Computed values

1. monoclinic SrGe5Te6 in C2/m: DFT (PBEsol) lowest optical phonon at the zone centre (negative if imaginary) -69.35 cm⁻¹
2. NiAs-type PtSn, -0.75% biaxial strain in the (0001) plane: HISS lowest optical phonon at the zone centre (negative if imaginary) 85.47 cm⁻¹
3. CaTe2 in I4/mcm: PET-OMAD-S (machine-learned potential) lowest optical phonon at the zone centre (negative if imaginary) 29.64 cm⁻¹
4. monoclinic Sr2Mg2Zn2Si3Ge in C2: PET-MAD-S 1.6 (machine-learned potential) lowest optical phonon at the zone centre (negative if imaginary) 88.37 cm⁻¹
5. V2NiPd5 in I4/mmm: SevenNet-l3i5 (machine-learned potential) lowest optical phonon at the zone centre (negative if imaginary) -64.06 cm⁻¹
6. tetragonal Mg2CuInS4 in I-42m: r2SCAN meta-GGA lowest optical phonon at the zone centre (negative if imaginary) 80.94 cm⁻¹, mean lattice thermal conductivity at 300 K 8.317 W/(m K), lattice thermal conductivity across the c axis at 300 K 9.088 W/(m K), lattice thermal conductivity along the c axis at 300 K 6.776 W/(m K), mean lattice thermal conductivity at 300 K with a single isotope of each element 8.389 W/(m K)
7. trigonal V2TiSiC4 in P3m1, +1.5% uniaxial strain along [0001]: DFT (PBEsol) lowest optical phonon at the zone centre (negative if imaginary) 91.00 cm⁻¹
8. vacancy-ordered double perovskite Rb2SnCl6: r2SCAN+D3(BJ) lowest optical phonon at the zone centre (negative if imaginary) 34.69 cm⁻¹, mean electronic relative permittivity 2.816, long-wavelength refractive index (mean over directions) 1.678, birefringence (extraordinary less ordinary index) 0.000; vs experiment: refractive index = 1.665 (powder, at 589 nm, grain immersion in white light)
9. trigonal Ga3AlP2Sb2 in P3m1: DFT (PBEsol) lowest optical phonon at the zone centre (negative if imaginary) 35.32 cm⁻¹
10. Cd4STe3 in Amm2: PET-OMat-S (machine-learned potential) lowest optical phonon at the zone centre (negative if imaginary) 24.07 cm⁻¹
11. tetragonal Ba2YO3F in P4/nmm: HSE06 hybrid DFT lowest optical phonon at the zone centre (negative if imaginary) -28.27 cm⁻¹
12. cubic RhIn2 in Fm-3m: r2SCAN meta-GGA lowest optical phonon at the zone centre (negative if imaginary) 142.3 cm⁻¹, electron-phonon coupling constant λ 0.359, electrons' mean free path at 300 K 12.28 nm
13. gamma-Si3N4, +3% biaxial strain in the (111) plane, other dimensions held: MACE-MPA-0 (machine-learned potential) lowest optical phonon at the zone centre (negative if imaginary) 281.2 cm⁻¹
14. orthorhombic Nb5Ni in Cmmm, at 15 GPa: PET-MAD-S 1.6 (machine-learned potential) lowest optical phonon at the zone centre (negative if imaginary) 121.4 cm⁻¹
15. wurtzite MgSe, -4.5% biaxial strain in the (10-10) plane: DFT (PBEsol) lowest optical phonon at the zone centre (negative if imaginary) 49.38 cm⁻¹
16. monoclinic InAl3Ga3P4Sb3 in Cm, +1.5% biaxial strain in the (001) plane: r2SCAN meta-GGA lowest optical phonon at the zone centre (negative if imaginary) 42.42 cm⁻¹
17. monoclinic Cu2MnSnSSe3 in Cm: MACE-MPA-0 (machine-learned potential) lowest optical phonon at the zone centre (negative if imaginary) 58.98 cm⁻¹
18. Ag2In2SeS3 in C2, +0.5% biaxial strain in the (001) plane: HSE06 hybrid DFT lowest optical phonon at the zone centre (negative if imaginary) 35.74 cm⁻¹
19. Al4GeSnO10 in Amm2: rigid-ion Morse (force field) lowest optical phonon at the zone centre (negative if imaginary) 102.8 cm⁻¹
20. rhombohedral Pb3CdSe3Te in R3m: HSE06 hybrid DFT lowest optical phonon at the zone centre (negative if imaginary) 26.79 cm⁻¹
21. Mg3NBi in Pm-3m: r2SCAN meta-GGA lowest optical phonon at the zone centre (negative if imaginary) 141.8 cm⁻¹, mean lattice thermal conductivity at 300 K 6.868 W/(m K), mean lattice thermal conductivity at 300 K with a single isotope of each element 7.003 W/(m K)
22. trigonal Al3PSb2 in P3m1, -1.6% uniaxial strain along [0001]: r2SCAN meta-GGA lowest optical phonon at the zone centre (negative if imaginary) 38.56 cm⁻¹, mean lattice thermal conductivity at 300 K 24.25 W/(m K), lattice thermal conductivity across the c axis at 300 K 27.77 W/(m K), mean lattice thermal conductivity at 300 K with a single isotope of each element 24.69 W/(m K)
23. tetragonal In3Ir2Ag in P4/mmm: r2SCAN meta-GGA lowest optical phonon at the zone centre (negative if imaginary) 33.39 cm⁻¹
24. monoclinic AuVO3 in Cm: DFT (PBEsol) lowest optical phonon at the zone centre (negative if imaginary) 110.8 cm⁻¹, mean electronic relative permittivity 6.622, long-wavelength refractive index (mean over directions) 2.573